Calculated properties

formula & space group & case & functional & remark & result & lab value \\
\hline
Ti2PtAu & Cmmm & - & DFT-PBEsol & - & resistivity at 300 K 18.2 μΩ cm & - \\
KRbMg3GeP4 & P2 & +2.4% uniaxial strain along [001] & DFT-r2SCAN & without LO-TO splitting & top optical phonon 381 cm⁻¹ & - \\
CsRbH4N2 & Pm & - & DFT (LDA) & - & energy of formation -0.58 eV per atom & - \\
HfTi2Te6 & P-31m & -3% biaxial strain in the (0001) plane & r2SCAN+rVV10 & - & density of states within about 0.2 eV of the Fermi level 0.413 states/eV per atom; mean in-plane stress, positive in tension -2.823 GPa & - \\
ZnTa2O6 & C2 & - & HLE16 & doubtful & mean electron mass 1.47 electron masses & - \\
AlB4N5 & I-4m2 & -2% uniaxial strain along [110] & MVS & - & computed smallest direct gap 4.403 eV & - \\
defect chalcopyrite cadmium gallium sulfide & I-4 & - & DFT (LDA) & - & computed smallest direct gap 2.007 eV & smallest direct gap 3.44 eV (optical absorption) \\
ZrSn2S2Se4 & P3m1 & - & rVV10 & - & bulk modulus 35 GPa & - \\
Mg2Ni3PdAl2 & I4mm & - & DFT-HSE06 & - & volume 13.4 Å³ per atom & - \\
ferroelectric LiTaO3 & R3c & +4.5% biaxial strain in the (0001) plane & vdW-DF-cx & - & computed band gap 3.43 eV & unstrained LiTaO3 (R3c): band gap 4.5 eV (UV absorption edge) \\
LiTcCl6 & C2/m & - & rVV10 & - & volume 22.2 Å³ per atom & - \\
NbW3Si8 & Pmmm & - & DFT-HSE06 & without LO-TO splitting & top optical phonon 450 cm⁻¹ & - \\